r2SCAN+rVV10 run on BaSrHfSnO6 (space group Pmmm) (remark: doubtful) finished: harmonic mean of the directional hole effective masses = 1.190 m_e
DFT-PBE run on Tl3SbS3 (space group R3m) finished: harmonic mean of the directional hole effective masses = 0.502 m_e [measured: hole mass = 0.88 m_e (heavy holes, 10 K, from exciton line shapes in wavelength-modulated reflection)]
DFT (LDA) run on W4S3Se5 (space group P3m1), -1% biaxial strain in the (0001) plane finished: harmonic mean of the directional hole effective masses = 0.969 m_e
DFT-PBEsol run on orthorhombic ScInN2 (space group #47) (remark: doubtful) finished: harmonic mean of the directional hole effective masses = 0.452 m_e
DFT (LDA) run on CdSn3O4, 2D slab, in-plane uniaxial ε = -2%, ⊥ shortest lattice translation (remark: doubtful) finished: harmonic mean of the directional hole effective masses = 3.247 m_e
DFT (LDA) run on orthorhombic V2O5 (divanadium pentoxide) (space group #59) finished: harmonic mean of the directional hole effective masses = 1.773 m_e
PBE+D3(BJ) run on GaAlO3 (space group R-3c) finished: harmonic mean of the directional hole effective masses = 0.772 m_e
r2SCAN+rVV10 run on orthorhombic GaB3N2As2 (space group #25) finished: harmonic mean of the directional hole effective masses = 0.329 m_e